Simulation summary

ordered Hf0.5Ti0.5NiSi4 (space group P2/m)
functional: r²SCAN+rVV10
cell volume per atom: 14.9 Å^3/atom

NbTaCN (space group Pmm2)
functional: PET-OMat-S (machine-learned potential)
cell volume per atom: 11.3 Å^3/atom

BaSrLa4Mg2O10 (space group I422)
functional: DFT (r2SCAN)
cell volume per atom: 15.2 Å^3/atom

Ca2SrHf2O7 (space group I4/mmm)
functional: PET-MAD-S 1.6 (machine-learned potential)
cell volume per atom: 14.0 Å^3/atom

SnPbS2 (space group P-3m1)
functional: HISS+SOC
cell volume per atom: 25.6 Å^3/atom

w-BN, +2.4% strain applied along the [11-20] axis
functional: PET-MAD-S 1.6 (machine-learned potential)
cell volume per atom: 6.0 Å^3/atom
experiment: unstrained BN (F-43m): volume 5.91 Å³/atom (diffraction)

Cu2V2Ti3Ta (space group Pmm2)
functional: SevenNet-0 (machine-learned potential)
cell volume per atom: 14.9 Å^3/atom

In2AuAsTe2 (space group I-4m2)
functional: LDA+SOC
cell volume per atom: 30.2 Å^3/atom

MoWTaAg (space group Pmmm)
functional: HSEsol
cell volume per atom: 16.1 Å^3/atom

RbClF2 (space group R-3m)
functional: DFT (r2SCAN)
cell volume per atom: 25.9 Å^3/atom

rock-salt MgSe (space group Fm-3m), -3% uniaxial strain along [111]
functional: PET-OMAD-S (machine-learned potential)
cell volume per atom: 19.9 Å^3/atom

MoBaO4 (space group P21/m)
functional: DFT (PBEsol)
cell volume per atom: 16.8 Å^3/atom
experiment: MoBaO4 (I41/a): volume 16.67 Å³/atom (298 K, diffraction)

AuCuSc2C (space group P4/mmm), 4 GPa
functional: DFT (PBEsol)
cell volume per atom: 14.9 Å^3/atom

ordered In0.75Ga0.25P (space group P-4m2)
functional: HSEsol
cell volume per atom: 23.7 Å^3/atom

K2CsSb (space group Fm-3m)
functional: DFT (PBEsol)
cell volume per atom: 38.9 Å^3/atom

Sb4O2S2TeSe (space group Cm), +2% strain applied along the [010] axis
functional: rVV10
cell volume per atom: 25.2 Å^3/atom

SnTi3O8 (space group C222)
functional: DFT (r2SCAN)
cell volume per atom: 12.1 Å^3/atom

ordered InSe0.75S0.25 (space group R3m)
functional: HSE06+D3(BJ)
cell volume per atom: 27.4 Å^3/atom

Fe2RuOsP8 (space group C2/m)
functional: hybrid DFT (HSE06)
cell volume per atom: 13.4 Å^3/atom

Tl2CdZnF6 (space group P4/mmm), +1.2% biaxial strain in the (001) plane
functional: DFT (r2SCAN)
cell volume per atom: 15.9 Å^3/atom

Zn2CuLaGe (space group Fmm2)
functional: PET-MAD-S 1.6 (machine-learned potential)
cell volume per atom: 18.6 Å^3/atom

Sn7ZrO16 (space group P1)
functional: DFT (PBEsol)
remark: doubtful: the cell isn't fully relaxed
cell volume per atom: 11.0 Å^3/atom

Cd2YCa (space group Fm-3m)
functional: DFT-LDA
cell volume per atom: 24.5 Å^3/atom

In2AsBi (space group I-42d)
functional: DFT (r2SCAN)
cell volume per atom: 33.1 Å^3/atom

TiVCN (space group I41md)
functional: DFT (PBEsol)
cell volume per atom: 9.1 Å^3/atom

Mg2KBO3Br2 (space group R32)
functional: SevenNet-0 (machine-learned potential)
cell volume per atom: 23.9 Å^3/atom

CdZn3O4 (space group Amm2)
functional: PET-OMat-S+D3(BJ) (machine-learned potential)
cell volume per atom: 13.8 Å^3/atom

MoCuAl (space group I4mm)
functional: MS1
cell volume per atom: 13.8 Å^3/atom

InSbO3 (space group R3m)
functional: MS-B86bl
cell volume per atom: 16.4 Å^3/atom

2H-VTe2
functional: vdW-DF2
cell volume per atom: 29.9 Å^3/atom
experiment: VTe2 (C2/m): volume 24.47 Å³/atom (diffraction)

Cu4PdSb (space group F-43m), 8 GPa
functional: DFT (PBEsol)
cell volume per atom: 12.9 Å^3/atom

Al4PtRh3 (space group Pmmm), 3 GPa
functional: MACE-MPA-0 (machine-learned potential)
cell volume per atom: 13.6 Å^3/atom